Simulation summary

In the lab, SrIn2O4 (Pnma) shows a band gap of 3.67 eV (orthorhombic, powder, diffuse reflectance). When SrIn2O4 (Pnma) (on the r2SCAN structure) is calculated with B3LYP, the calculated Eg is 3.80 eV.

When Na5Al3F14 (P4/mnc) is calculated with r2SCAN+D4, the calculated Eg is 7.85 eV.

In the lab, B4C (R-3m) shows a band gap of 2.1 eV (rhombohedral, 298 K, listed as direct). When rhombohedral B₄C (at the r2SCAN geometry) is calculated with LC-ωPBE, the calculated Eg is 7.42 eV.

When CaV₂O₆ (C2/m) (at the r2SCAN geometry) is calculated with PBE0 (remark: it relaxed far from the starting structure), the calculated Eg is 5.28 eV.

When La2Ti2O7 (P21) is measured, the band gap is 3.8 eV (monoclinic perovskite). When La2Ti2O7 (P21) (on the r2SCAN structure) is calculated with B3LYP, the calculated Eg is 4.77 eV.

Experiment gives CsCeCdSe3 (Cmcm) a band gap of 2.4 eV (orthorhombic). We ran BEEF-vdW on CsCeCdSe₃ (Cmcm) and found that its calculated Eg is 0.51 eV.

In the lab, Pb2NbO2(SeO3)2Cl (monoclinic) shows a band gap of 3.67 eV. We ran PBE0 on Pb2NbO2(SeO3)2Cl (P21) (on the r2SCAN structure) and found that its calculated Eg is 4.33 eV.

As measured, Cu2CdSnSe4 (I-42m) has a band gap of 0.96 eV. When stannite-type Cu₂CdSnSe₄ (at the r2SCAN geometry) is calculated with hybrid DFT (HSE06), the calculated Eg is 0.61 eV.